Calculated properties

## BN(11$\bar{2}$0) surface in R3m
r2SCAN+rVV10 results
E$_{surf}$: 2.82 J/m^2

## Ta$_{8}$Ni$_{33}$Te$_{8}$ in P4mm
DFT (r2SCAN) results
theoretical density: 10.17 g/cm3
decomposition energy (negative if stable): 4 meV atom⁻¹
crystal binding energy relative to isolated atoms: 5.09 eV/atom
D(E$_{F}$): 0.44 per eV per atom

## ScZrIrPtSb$_{2}$ in R3m
hybrid DFT (HSE06) results
mean atomic volume: 21.0 Å³ per atom

## KBiO$_{3}$ in Fd$\bar{3}$m
DFT (r2SCAN) results
mean atomic volume: 16.6 Å³ per atom

## LiMg14InSeS15 in Cm
derived from HSE06, and from the study of doping limits (r2SCAN, against HSE06's band edges) results
energy difference between the n-type and p-type doping limits: 1.41 eV

## KLa$_{4}$Ti$_{12}$Bi$_{18}$ in Fmm2
r2SCAN+rVV10 results
formation energy from the elements: -0.54 eV/atom

## Bi$_{4}$O$_{7}$ in P$\bar{1}$
DFT (r2SCAN) results
bulk modulus: 80 GPa
observed: bulk modulus 101 GPa (synchrotron powder XRD in a diamond anvil cell)

## CdSiAs$_{2}$ in Pna2$_{1}$, carriers: holes
HSE06 with spin-orbit coupling where it matters, averaged at 300 K, over all directions results
direction-averaged hole mass from HSE06: 0.36 m_0